Benchmark for HfMn2 (P63/mmc)

Volume: lab: 14.79 Å³/atom (diffraction) | calculated: MACE-MPA-0 (machine-learned potential) 14.2 Å³/atom; PET-MAD-S 1.6 (machine-learned potential) 13.76 Å³/atom; SevenNet-0 (machine-learned potential) 14.13 Å³/atom; PET-OMat-S (machine-learned potential) 14.02 Å³/atom; PBEsol 13.49 Å³/atom; r2SCAN 15.84 Å³/atom; LDA 13.1 Å³/atom